KLiNb2Se6 in R3 was studied in r²SCAN, where its volume equals 29.5 Å³ per atom.
As measured, unstrained SiO2 (P6222) has a volume of 13.23 Å³/atom (diffraction). Within non-SCC DFTB (tight binding), high quartz (silicon dioxide) (+1.6% [0001] uniaxial strain) is found to have a volume of 13.0 Å³ per atom.
Within MACE-MPA-0+D3(BJ) (machine-learned potential), Hf2SnS4Se2 in P3m1 is found to have a volume of 22.8 Å³ per atom.
When VZn3 (Pm-3m) is measured, the volume is 14.24 Å³/atom (diffraction). VZn3 in P63/mmc was studied in r²SCAN, where its volume equals 14.1 Å³ per atom.
Experiment gives CdS (F-43m) at ambient pressure a volume of 24.81 Å³/atom (diffraction). Within HSE06, CdS (cadmium(II) sulfide) in R3m (at a pressure of 6 GPa) is found to have a volume of 23.4 Å³ per atom.
Pb7SnSe8 in Fm-3m was studied in r²SCAN, where its volume equals 29.2 Å³ per atom.
Within PBEsol, BaAg2GeSSe3 in Cm is found to have a volume of 25.2 Å³ per atom.
Ba2IrS6 in Fm-3m was studied in r²SCAN, where its volume equals 22.6 Å³ per atom.
Within rVV10, VSn3S7Se in P3m1 (-2% isotropic strain within the (0001) plane) is found to have a volume of 22.2 Å³ per atom.
AgInSb in I4mm was studied in HSE03, where its volume equals 23.8 Å³ per atom.
ScPd2Ni in P4/mmm (magnetic moments reversed on every other (110) plane) was studied in PBEsol, where its volume equals 14.3 Å³ per atom.
Experiment gives AgSbTe2 (P4/mmm) a volume of 27.91 Å³/atom (293 K, diffraction). Within WC, AgSbTe2 (silver antimony telluride) in Amm2 is found to have a volume of 26.9 Å³ per atom.
Within MACE-MPA-0 (machine-learned potential), Fe2PdMn6 in C2/m (-0.8% isotropic strain within the (001) plane) (remark: not the ground state) is found to have a volume of 11.9 Å³ per atom.
Within PET-OMAD-S (machine-learned potential), Ag2In2Te3S in C2 is found to have a volume of 30.5 Å³ per atom.
Lu2MnIr4As3 in P-4m2 was studied in PBEsol (remark: not the ground state), where its volume equals 16.8 Å³ per atom.
Within SevenNet-0 (machine-learned potential), ordered Mg0.25Cd0.75O in Cmmm (Immm ordering) is found to have a volume of 12.8 Å³ per atom.
Within r²SCAN+SOC, Rh4Ni3PtGe4 in P-43m (at 12 GPa) is found to have a volume of 14.0 Å³ per atom.
Within PBEsol, Sc3GaAl3N7 in R3m (+2% [1-100] uniaxial strain) is found to have a volume of 9.8 Å³ per atom.
Within rev-vdW-DF2, Co2S in Cmcm is found to have a volume of 13.8 Å³ per atom.
Within PBEsol, SrAl2TiO6 in R32 is found to have a volume of 10.1 Å³ per atom.
Within r²SCAN, ordered Ni3Si0.5Ge0.5 in P4/mmm (P4/mmm atomic arrangement with 33% mixed pairs) is found to have a volume of 10.7 Å³ per atom.
Within r²SCAN, Sc2NiVO6 in R3 is found to have a volume of 10.6 Å³ per atom.
PdAgZnCd in F-43m was studied in HSE06, where its volume equals 16.6 Å³ per atom.
Within HSE12s, Pt3Mn4 in R3 (remark: not the ground state; doubtful) is found to have a volume of 16.6 Å³ per atom.
Within PBEsol, NiPtTe10 in C2/m is found to have a volume of 27.6 Å³ per atom.
Within r²SCAN, Hf2Mn3Ga in R-3m (at a pressure of 20 GPa) is found to have a volume of 13.1 Å³ per atom.
Ta4Ru in I4/m was studied in PBEsol, where its volume equals 16.7 Å³ per atom.
Within MACE-MPA-0 (machine-learned potential), Bi2Sc2O in P4/mmm (at a pressure of 8 GPa) is found to have a volume of 20.8 Å³ per atom.
Pd4Ag2Au in Immm was studied in PBEsol, where its volume equals 15.4 Å³ per atom.
As measured, C4H6Cl10Si4 (P-1) has a volume of 18.94 Å³/atom (293 K, diffraction). C4H6Cl10Si4 in P-1 was studied in r²SCAN+D3(BJ) (remark: doubtful: the cell isn't fully relaxed), where its volume equals 18.7 Å³ per atom.
In experiments on Ca3SiO (Pnma) at ambient pressure, the volume is 20.98 Å³/atom (diffraction). Within SOGGA, Ca3SiO in Pnma (at 3 GPa) (remark: doubtful) is found to have a volume of 19.4 Å³ per atom.
Na2CdBr4 in Cmmm (-2.25% uniaxial strain along [001]) was studied in SevenNet-l3i5 (machine-learned potential), where its volume equals 30.6 Å³ per atom.